First-principles data

Q: What does PBEsol give for Ge1 Hf1 O8 Sn2 (No. 10)?
A: The bulk elastic modulus is 209 GPa.

Q: What does HSE06 give for Mg3Sn2Se5 (R-3m)?
A: The E_f is -0.95 eV atom⁻¹.

Task: estimate the LDA result for Au1 Cu1 Pd1 Zn1 (No. 47).
Answer: E_f -0.35 eV atom⁻¹

Q: What does PBEsol give for chalcopyrite AgGaSe2 (I-42d) (+1.6% uniaxial strain along [110]) (remark: without LO-TO splitting)?
A: The highest optical phonon frequency at Γ is 237 1/cm.
Experimentally, unstrained AgGaSe2 (I-42d) has a highest zone-centre phonon of 254.8 cm⁻¹ (Raman scattering).

Q: What does PET-OMat-S (machine-learned potential) give for tetragonal ZnP2 (uniaxial [001] strain of -1.5%)?
A: The average volume per atom is 20.1 Å³ per atom.
As measured, unstrained ZnP2 (P43212) has a volume of 19.82 Å³/atom (diffraction).

Task: estimate the HSE06 result for Al1 K1 O4 Sn1 (No. 82) (remark: without LO-TO splitting).
Answer: highest optical phonon frequency at Γ 864 1/cm

Task: estimate the r²SCAN+D3(BJ) result for Bi3 Sc1 Se4 Te2 (No. 8).
Answer: hole effective mass (harmonic mean over directions) 0.631 m_e

Q: What does LDA give for F6 K2 Pb1 Zn1 (No. 225)?
A: The E_f is -2.64 eV atom⁻¹.

Task: estimate the PET-OMAD-S (machine-learned potential) result for Ag3 Nb1 Se1 Te3 (No. 160).
Answer: lowest zone-center optical phonon frequency (negative if imaginary) 36.97 1/cm

Q: What does LDA (VWN) give for Ir2 Rh1 (No. 164)?
A: The DOS within ~0.2 eV of EF is 0.997 states/eV per atom and the average vF is 6.247 10⁵ m/s.

Q: What does LDA give for Au2 In2 Sb1 (No. 164) (uniaxial [11-20] strain of -1.5%)?
A: The theoretical electronic band gap is 0.00 eV.

Q: What does r²SCAN give for PtAg2Cu3 (P2/m)?
A: The average Pt-site bond length (12 nearest neighbors) is 2.730 Å.

Task: estimate the HSE12s+SOC result for Co2 La1 Si2 Zr1 (No. 164) (ε_biax = -2% in the (0001) plane).
Answer: DOS within ~0.2 eV of EF 0.434 states/eV per atom, E_strain 10.28 meV/atom and average in-plane stress (σxx + σyy)/2 (tensile > 0) -4.611 GPa

Task: estimate the HISS result for Ga1 Ti3 (No. 139).
Answer: theoretical electronic band gap 0.00 eV

Q: What does r²SCAN give for Ba1 Bi1 Rb1 (No. 129)?
A: The lowest zone-center optical phonon frequency (negative if imaginary) is 41.68 1/cm, the orientation-averaged phonon thermal conductivity at 300 K is 1.120 W/m-K, the phonon thermal conductivity perpendicular to the c-axis at 300 K is 1.241 W/m-K, the c-axis lattice thermal conductivity at 300 K is 0.878 W/m-K and the Tr(κL)/3 at 300 K with zero isotopic mass variance is 1.122 W/m-K.

Q: What does optB88-vdW give for Ag1 Zn2 Zr1 (No. 225)?
A: The bulk elastic modulus is 110 GPa.

Q: What does PBEsol+D3 give for P2 Pb1 Rb4 (No. 166)?
A: The E_f is -0.08 eV atom⁻¹.

Q: What does PBEsol give for Au1 Cu1 Ga1 Mg1 (No. 216) (remark: without LO-TO splitting)?
A: The highest optical phonon frequency at Γ is 264 1/cm.

Q: What does PBEsol give for Ba1 Cu3 O4 (No. 65)?
A: The lowest zone-center optical phonon frequency (negative if imaginary) is 104.3 1/cm.

Q: What does PBEsol give for Y3SnSb4 (Pm-3m)?
A: The E_f is -0.84 eV atom⁻¹.

Task: estimate the r²SCAN result for Al1 As3 In2 (No. 164).
Answer: E_f -0.18 eV atom⁻¹

Task: estimate the PBEsol result for Cu4 La1 Pt1 (No. 216).
Answer: lowest zone-center optical phonon frequency (negative if imaginary) 74.10 1/cm, λ 0.410 and electronic mean free path ℓ at 300 K 5.174 nm

Task: estimate the PBEsol result for As3 Ga2 In4 P1 Sb2 (No. 1).
Answer: longitudinal acoustic velocity (polycrystalline average) 4.120 km/s, shear sound speed (polycrystalline) 2.272 km/s and Debye characteristic temperature from elastic data 249.2 K

Task: estimate the HSE06 result for Cu2CdGeS2Se2 (Fmm2).
Answer: E_f -0.50 eV atom⁻¹